Simulation summary

According to DFT-HSE06, ZnRhF<sub>6</sub> (space group R-3, No. 148) has a theoretical E<sub>gap</sub> of 2.19 eV.
According to DFT-r2SCAN, Sr2Ga3 (space group Cmcm) has a ΔH<sub>f</sub> of -0.55 eV/atom.
According to DFT-HSE06, Rb<sub>2</sub>Cu<sub>2</sub>Cl<sub>5</sub> (space group Pnma, No. 62) has a mean atomic volume of 32.8 Å³ per atom.
According to r²SCAN+rVV10, beta-PbO (space group Pbcm) has a bulk modulus B<sub>0</sub> of 29 GPa. As measured, it has a bulk modulus of 22.7 GPa (massicot, single crystal, isothermal, single-crystal XRD compression).
At the DFT-PBEsol level, Fe<sub>7</sub>Al<sub>12</sub> (space group P-1, No. 2) shows a density of 4.77 g/cm^3, a ΔE vs. competing phases of 45 meV/atom and a total DOS at the Fermi energy of 0.61 per eV per atom.
According to DFT-r2SCAN, MnCoGa (space group P-3m1, No. 164) (no spin) has a density of 9.03 g/cm^3, an atomization energy per atom of 3.35 eV/atom and a total DOS at the Fermi energy of 2.163 per eV per atom.
According to DFT-HSE06, Ba2PbO3 (space group P-1) has an E (HSE06) of 42 GPa, a G<sub>HSE06</sub> of 16 GPa and a bulk modulus of 30.9 GPa.
According to DFT-r2SCAN, the (111) surface of VMnB3 (space group Cmcm) has an E<sub>surf</sub> of 2.59 J/m².
According to DFT-r2SCAN, AgMg<sub>2</sub>AlSe<sub>4</sub> (space group Pmn2<sub>1</sub>, No. 31) has a mean atomic volume of 25.5 Å³ per atom.
At the DFT-HSE06 level, BaCa<sub>2</sub>Sb<sub>2</sub> (space group P-3m1, No. 164) shows a theoretical min. direct gap of 2.15 eV and a theoretical E<sub>g</sub> (with SOC) of 1.62 eV.
According to DFT-r2SCAN, Mn5GeSi2 (space group Amm2) has a ΔH<sub>f</sub> of -0.31 eV/atom.
According to DFT-r2SCAN, Li3Sr3Ni4N4 (space group Immm) has a mean atomic volume of 16.7 Å³ per atom.
At the optB86b-vdW level, GaOF (space group P4<sub>1</sub>2<sub>1</sub>2, No. 92) shows a mean atomic volume of 11.4 Å³ per atom.
According to DFT-r2SCAN, matlockite-type BaClF has a magnetic moment of 0.00 μB/atom.
According to DFT-r2SCAN, Fe13Ge3 (space group Pm-3m) has a magnetic moment of 2.09 μB/atom.
At the DFT-r2SCAN level, BaCa<sub>2</sub>P<sub>2</sub> (space group P-3m1, No. 164) shows a density of 3.00 g/cm^3, a ΔE vs. competing phases of -39 meV/atom and an atomization energy per atom of 3.95 eV/atom.
At the DFT-r2SCAN level, Na<sub>2</sub>SiTeO<sub>6</sub> (space group R3, No. 146) shows a magnetic moment of 0.00 μB/atom.
According to DFT-r2SCAN, the (0001) surface of Ti4C3Bi (space group R-3m) has an E<sub>surf</sub> of 0.29 J/m².
At the r²SCAN+rVV10 level, RbHgAs (space group P6<sub>3</sub>/mmc, No. 194) shows a mean atomic volume of 31.4 Å³ per atom.
According to DFT-r2SCAN, CaRuO4 (space group P-1) has a density of 4.45 g/cm^3, a ΔE vs. competing phases of 14 meV/atom and an atomization energy per atom of 5.10 eV/atom.
According to DFT-r2SCAN, LaMn<sub>2</sub>Ge<sub>2</sub> (space group I4/mmm, No. 139) has a magnetic moment of 0.00 μB/atom. In experiments on LaMn2Ge2 (I4/mmm), the saturation moment per atom is 0.624 μB (single crystal, 10 K, SQUID magnetometry).
According to DFT-r2SCAN, Ti3AlO (space group Cmcm) has a magnetic moment of 0.00 μB/atom.
At the the RPA on the spins' coupling (on r²SCAN+U's orbitals) level, KFeO<sub>2</sub> (space group Immm, No. 71) shows an energy of antiparallel relative to parallel spins in the random phase approximation of -211 meV per magnetic atom.
According to DFT-HSE06, CsLiBr<sub>2</sub> (space group P4/nmm, No. 129) has a theoretical min. direct gap of 5.84 eV and a theoretical E<sub>g</sub> (with SOC) of 5.50 eV.
According to AFQMC on cohesion (with the RPA's size correction), Na2PtH6 (space group Fm-3m) has an AFQMC cohesive energy of 2.89 eV/atom and a fraction of the cohesive energy due to electron correlation of 34 %.
According to DFT-r2SCAN, CsCl-type TiBe (110) has an E<sub>surf</sub> of 2.67 J/m².
According to r²SCAN+U, Li<sub>4</sub>Ni<sub>3</sub>Ti<sub>3</sub>Nb<sub>2</sub>O<sub>16</sub> (space group Cm, No. 8) has a ΔH<sub>f</sub> of -2.58 eV/atom.
According to DFT-r2SCAN, YCoC (space group P4<sub>2</sub>/mmc, No. 131) has a maximum on-site magnetic moment of 1.34 μB, a saturation magnetization of 0.00 T, an abs((N_↑ − N_↓)/(N_↑ + N_↓)) at E<sub>F</sub> of 0.00 % and a ferromagnetic stabilization energy relative to the lowest competing magnetic order of -70 meV per magnetic atom.
According to diffusion Monte Carlo on cohesion (with LDA's fixed nodes), BaAs<sub>2</sub>P (space group C2, No. 5) has a DMC cohesive energy of 3.48 eV/atom.
At the DFT-r2SCAN level, Ca2AuN (space group Cmcm) shows a modulus of rigidity (G) of 34 GPa and a modulus of elasticity of 86 GPa.
According to r²SCAN+U, Y<sub>2</sub>MnFeO<sub>6</sub> (space group P2<sub>1</sub>/c, No. 14) has an E(trial's own order) − E(lowest order found, collinear or not) of 0.0 meV per magnetic atom, a frozen-geometry noncollinear (NCL) energy gain of 0.0 meV per magnetic atom, an energy gain of noncollinear order over the lowest collinear state of 0.0 meV per magnetic atom, an energy gain of noncoplanar order over the lowest coplanar or collinear state of 0.0 meV per magnetic atom, an energy of the FM state above the lowest magnetic order (collinear or noncollinear) of 80 meV per magnetic atom and a magnetization allowing for noncollinear spins of 0.00 T.
At the DFT-r2SCAN level, Mn<sub>3</sub>Ga (space group Fm-3m, No. 225) shows a magnetic moment of 0.95 μB/atom. As measured, Mn3Ga (cubic D0_3, Fm-3m) has a saturation moment per atom of 0.133 μB (film, 300 K, on V-buffered MgO, possible atomic disorder).